catamarcaite Cu6GeWS8: calculated and measured properties

Density. Calculations give 4.91 g/cm³ with r2SCAN. Measurements give 4.892 g/cm³ (catamarcaite, hexagonal, calculated from X-ray cell).

Volume. Calculations give 18.89 Å³/atom with r2SCAN. Measurements give 18.98 Å³/atom (diffraction).